- cubic boron nitride, +1.2% uniaxial strain along [110]: PBE low-frequency dielectric constant 7.0 [experimental value: unstrained BN (F-43m): static permittivity 7.1 (300 K, infrared reflectivity)]